First-principles data

At the HSE06 level, Na<sub>2</sub>CuAg<sub>3</sub>Cl<sub>6</sub> (C2, #5) (under biaxial strain of -3.6% in the (100) plane, other dimensions fixed) shows a calculated E<sub>g</sub>^dir of 2.700 eV. At the DD-RSH-CAM level, Ta<sub>2</sub>O<sub>5</sub> (Cmmm, #65) (+2.4% isotropic strain within the (010) plane) shows a calculated E<sub>g</sub>^dir of 4.689 eV. As measured, unstrained Ta2O5 (Amm2) has a band gap of 4.0 eV (powder, diffuse reflectance). At the PET-OMat-S+D3(BJ) (machine-learned potential) level, CdGa<sub>4</sub>Sb<sub>4</sub>Te (R3m, #160) shows a Hill-averaged shear modulus G<sub>H</sub> of 23.95 GPa, a Young's modulus E in the Hill approximation of 61.39 GPa, an elastic modulus C<sub>11</sub> of 82.60 GPa, an elastic modulus C<sub>12</sub> of 28.79 GPa, an elastic modulus C<sub>13</sub> of 26.53 GPa and an elastic modulus C<sub>33</sub> of 93.09 GPa. According to vdW-DF3-opt1, KCdP (P6<sub>3</sub>/mmc, #194) has a Hill-averaged shear modulus G<sub>H</sub> of 22.82 GPa, a Young's modulus E in the Hill approximation of 55.98 GPa, an elastic modulus C<sub>11</sub> of 102.6 GPa, an elastic modulus C<sub>12</sub> of 38.78 GPa and an elastic modulus C<sub>13</sub> of 12.87 GPa.